Task: estimate the DFT-PBE result for alumina [R3m] (+2.4% uniaxial strain along [0001]).
Answer: calculated minimum direct band gap 3.945 eV
In experiments on unstrained Al2O3 (α (sapphire), R-3c), the band gap is 8.8 eV.

Q: What does PBE+D3(BJ) give for 3R-MoSSe [R3m] (+1% biaxial strain in the (0001) plane)?
A: The calculated minimum direct band gap is 1.541 eV.

Task: estimate the DFT (r2SCAN) result for MgZnO$_2$ [P4/nmm].
Answer: calculated minimum direct band gap 1.830 eV
Experimentally, MgZnO2 (alloy, P63mc) has a band gap of 4.5 eV (film).

Task: estimate the HSE03 result for In$_2$TlP$_3$ [I$\bar{4}$m2].
Answer: calculated minimum direct band gap 0.365 eV

Q: What does HSE06@PBE give for a 2D slab of germanium selenide?
A: The calculated minimum direct band gap is 1.251 eV.

Q: What does hybrid DFT (HSE06) give for GaIn$_5$N$_6$ [P3m1]?
A: The calculated minimum direct band gap is 0.874 eV.

Q: What does GLLB-SC give for SnHfS$_3$O [Cm] (+3.6% uniaxial strain along [010])?
A: The calculated minimum direct band gap is 1.623 eV.

Task: estimate the GW (G0W0@PBE) result for CuAu-ordered Ga$_2$PAs [P$\bar{4}$m2] (+0.5% biaxial strain in the (001) plane).
Answer: calculated minimum direct band gap 1.241 eV
Measurements on GaP0.5As0.5 (alloy, F-43m) find a smallest direct gap of 2.04 eV (polycrystal, 1e+17 carriers per cm³, 300 K, electroreflectance).

Task: estimate the HSE06@PBE result for Cd$_2$SeTe [Cm] (+2% biaxial strain in the (001) plane).
Answer: calculated minimum direct band gap 1.126 eV

Task: estimate the PBE+D4 result for Al$_2$SiO$_5$ [Pnma] (on the lattice of Ga2SiO5).
Answer: calculated minimum direct band gap 4.557 eV
As measured, unstrained Al2SiO5 (Pnma) has a band gap of 9.1 eV (single crystal, XPS valence edge plus core-level electron energy loss onset).

Task: estimate the DFT (LDA) result for Ge$_2$ZrSnO$_6$ [R3m] (at 9 GPa).
Answer: calculated minimum direct band gap 2.663 eV

Q: What does DFT (LDA) give for SnSb$_2$O$_6$ [R3] (+1.5% uniaxial strain along [11-20])?
A: The calculated minimum direct band gap is 1.885 eV.